Al2Bi2BaO7 (R32), +1.5% biaxial strain in the (0001) plane, other dimensions held; hybrid DFT (HSE06) (remark: without LO-TO splitting); ω_max(Γ) 935 cm-1
Ga3As3Te4Se2 (P-1); PET-OMAD-S (machine-learned potential) (remark: without LO-TO splitting); ω_max(Γ) 167 cm-1
ScSe (F-43m); MS-PBEl; DOS within ~0.2 eV of E_F 0.589 states/eV per atom; mean Fermi speed 4.568 10⁵ m/s; energy relative to the P63/mmc phase 338.2 meV per atom
Mg3BN3 (P4/mmm), at 12 GPa; MS-PBEl; mean atomic volume 10.0 Å³/atom [observed: Mg3BN3 (P63/mmc) at ambient pressure: volume 12.46 Å³/atom (diffraction)]
SnHfZr (P4/nmm); DFT (r2SCAN); mean atomic volume 22.7 Å³/atom
NbTaTi (P3m1); TASK; DOS within ~0.2 eV of E_F 1.260 states/eV per atom; mean Fermi speed 3.387 10⁵ m/s
PbNb10Si (C2/m); BLYP; DOS within ~0.4 eV of E_F 0.929 states/eV per atom
InLi2RbBr5Cl (P1); DFT (r2SCAN); cell parameter a 6.748 Å; lattice parameter b 6.760 Å; unit-cell parameter c 8.871 Å; ρ_calc 3.353 g/cm3; ⟨d_NN⟩ 2.693 Å; minimum first-shell coordination distance d_min of Rb 3.272 Å
HfTeH2 (R-3m); optB88-vdW; incompressibility 46 GPa
AlZnLu (Imma); DFT (r2SCAN); calculated band gap E_g 0.00 eV
NiLiPd6Pt4 (I4/mmm); DFT (PBEsol); incompressibility 205 GPa
TaNbMo2 (Fm-3m); DFT-LDA; mean Fermi speed 7.880 10⁵ m/s; energy relative to the P4/mmm phase 1.61 meV per atom
Be4Si3CN8 (C2), -3.6% uniaxial strain along [001], other dimensions held; DFT (PBEsol); calculated band gap E_g 3.59 eV
Ga5InSc4La2 (I4/mmm); r²SCAN+SOC; formation enthalpy -0.62 eV/atom
GaInZn2Ag4 (Cmmm); OFR2; mean atomic volume 16.6 Å³/atom
MnFeO3 (R-3); hybrid DFT (HSE06) (remark: doubtful: the run may have ended in a false, metastable or unconverged electronic or spin state; without LO-TO splitting); ω_max(Γ) 834 cm-1
chalcopyrite InLiTe2 (I-42d), +0.8% biaxial strain in the (110) plane; DFT (r2SCAN); calculated direct band gap 1.890 eV [observed: unstrained InLiTe2 (chalcopyrite, I-42d): band gap 1.46 eV]
In2Ga3As4Sb (R3m); DFT (r2SCAN) (remark: without LO-TO splitting); ω_max(Γ) 253 cm-1
D019 InTi3; hybrid DFT (HSE06) (remark: doubtful: it includes the strain energy of another functional's geometry); energy relative to the Pm-3m phase -32.22 meV per atom
Al2Ca3As4 (C2/c), +1.2% biaxial strain in the (010) plane; DFT-LDA; calculated band gap E_g 1.04 eV
Hg2Pb2SSeTe2 (Cmm2); hybrid DFT (HSE06); calculated band gap E_g 0.53 eV
Mg2Cd3ZnO6 (C2); DFT (r2SCAN); formation enthalpy -1.71 eV/atom
Hg3As2Br2 (P-1); DFT-LDA; hole effective mass m_h* harmonically averaged over directions 0.205 m_e; highest Γ-point phonon frequency of the simulation cell 235.7 cm-1
CB4Cl6O (R3m), at 3 GPa; HSE06+D3(BJ); calculated band gap E_g 5.19 eV
SnZn2SiAs4 (I-42m), +0.8% biaxial strain in the (001) plane; DFT (r2SCAN) (remark: without LO-TO splitting); ω_max(Γ) 401 cm-1
SrZn4 (I4/mmm); hybrid DFT (HSE06); mean atomic volume 20.4 Å³/atom
Ti2ZrS5Se (Cm); rVV10; Hill shear modulus 23.00 GPa; aggregate Young's modulus Y (VRH) 57.57 GPa; Poisson's ratio from the Hill-averaged bulk and shear moduli 0.252
scheelite VScO4, +1% biaxial strain in the (110) plane; DFT (r2SCAN); mean atomic volume 10.5 Å³/atom [observed: unstrained VScO4 (I41/amd): volume 11.79 Å³/atom (296 K, diffraction)]
Zn3MoN4 (Pmn21), -1% biaxial strain in the (001) plane; PET-OMat-S (machine-learned potential); mean atomic volume 12.3 Å³/atom [observed: unstrained Zn3MoN4 (Pmn21): volume 12.33 Å³/atom (295 K, diffraction)]
Ga2Pd2LuBa (P-3m1); DFT (PBEsol) (remark: without LO-TO splitting); ω_max(Γ) 186 cm-1
LuFrTe2 (P63/mmc); HISS (remark: without LO-TO splitting); ω_max(Γ) 159 cm-1
B3N2P (Imm2), +3.6% biaxial strain in the (100) plane, other dimensions held; MACE-MPA-0 (machine-learned potential); minimum optical phonon frequency ω_min at the Γ point (imaginary modes negative) 305.6 cm-1